Computed values

[PBEsol+D3] cesium strontium chloride (CsSrCl₃) [P4/mbm, no. 127]: volume = 34.0 Å³/atom
[PET-OMAD-S+D3(BJ) (machine-learned potential)] Ga₅Al₂NAs₆ [R3m, no. 160]: volume = 20.5 Å³/atom
[PBEsol] Ba₃Hf₃Sb₅P [Cm, no. 8]: volume = 29.6 Å³/atom
[BEEF-vdW] PtTa2S4Se2 [C2/m]: volume = 22.3 Å³/atom
[GFN1-xTB (tight binding)] In5NP2As2 [R3m]: volume = 24.9 Å³/atom
[r2SCAN] LaY₃Sb₂Se₂ [Pm, no. 6], ε_biax = -0.5% in the (100) plane: volume = 28.0 Å³/atom
[r2SCAN] BaSrPdGa intermetallic [R3m, no. 160], at a pressure of 4 GPa: volume = 31.2 Å³/atom
[CHGNet 0.3.0 (machine-learned potential)] magnesium cadmium sulfide (MgCd₅S₆) [Cm, no. 8]: volume = 25.7 Å³/atom
[r2SCAN] calcium hydride (CaH₂) [P4₂/mnm, no. 136]: volume = 15.7 Å³/atom; vs experimental value: CaH2 (Pnma): volume 12.23 Å³/atom (293 K, diffraction)
[r2SCAN] NbRhPtZn intermetallic [F222, no. 22]: volume = 14.9 Å³/atom
[LDA] tetragonal KN₃ [I4/mcm, no. 140], uniaxial strain ε = -3% along [100]: volume = 14.5 Å³/atom; vs experimental value: unstrained KN3 (I4/mcm): volume 16.62 Å³/atom (diffraction)
[PET-MAD-S 1.6 (machine-learned potential)] scandium gallium copper oxide (ScGa₂Cu₃O₆) [C2/m, no. 12]: volume = 11.5 Å³/atom
[PBEsol] calcium palladium nickel phosphide (CaPdNiP₂) [I4̄m2, no. 119], uniaxial strain ε = +1.2% along [001]: volume = 15.2 Å³/atom
[PBEsol] Pd2SSe [P-4m2]: volume = 19.8 Å³/atom
[WC] LiInSnTe₃Se [P1, no. 1]: volume = 32.0 Å³/atom
[MACE-MPA-0+D3(BJ) (machine-learned potential)] HgMg₂S₂Se [R3m, no. 160]: volume = 24.7 Å³/atom
[r2SCAN] CsAuHgTe2 [Cmme]: volume = 38.0 Å³/atom
[PET-MAD-S 1.6 (machine-learned potential)] ordered Ba₀.₅Sr₀.₅Cu [P4/mmm, no. 123]: volume = 28.0 Å³/atom
[r2SCAN+SOC] Au₂ZnSiS₂Te₂ [C2, no. 5]: volume = 26.5 Å³/atom
[PBEsol] Ti₂CN [P3̄m1, no. 164]: volume = 9.6 Å³/atom
[r2SCAN+SOC] BaMg2Zn2 [Cmmm]: volume = 26.0 Å³/atom
[HSEsol] cadmium bismuth oxide (Cd₄Bi₂O) [I4/mmm, no. 139]: volume = 22.9 Å³/atom
[HSE06] chalcostibite CuSbS₂: volume = 21.0 Å³/atom; vs experimental value: volume 20.69 Å³/atom (diffraction)
[PBEsol] tungsten oxide (WO₃) [P4̄2₁m, no. 113]: volume = 13.9 Å³/atom; vs experimental value: WO3 (P21/c): volume 13.22 Å³/atom (diffraction)
[r2SCAN] AgAlSiSe₄ [I4̄, no. 82]: volume = 24.8 Å³/atom
[r2SCAN] SiN [Pnnm, no. 58]: volume = 12.5 Å³/atom
[r2SCAN] Nb2GeC MAX phase [P63/mmc]: volume = 14.4 Å³/atom
[MS-B86bl] AuGaSn intermetallic [F4̄3m, no. 216]: volume = 21.9 Å³/atom
[SevenNet-0 (machine-learned potential)] In₄AsN₃ [Pm3̄m, no. 221]: volume = 16.8 Å³/atom
[LDA] Rb₂CaCl₂I₂ [I4/mmm, no. 139]: volume = 34.4 Å³/atom
[vdW-DF2] Al₃Sn intermetallic [Pm3̄m, no. 221]: volume = 22.4 Å³/atom
[PET-OMat-S+D3(BJ) (machine-learned potential)] CB₄Cl₆O [R3m, no. 160], at a pressure of 4.5 GPa: volume = 17.1 Å³/atom; vs experimental value: CB4Cl6O (R3m) at ambient pressure: volume 22.69 Å³/atom (292 K, diffraction)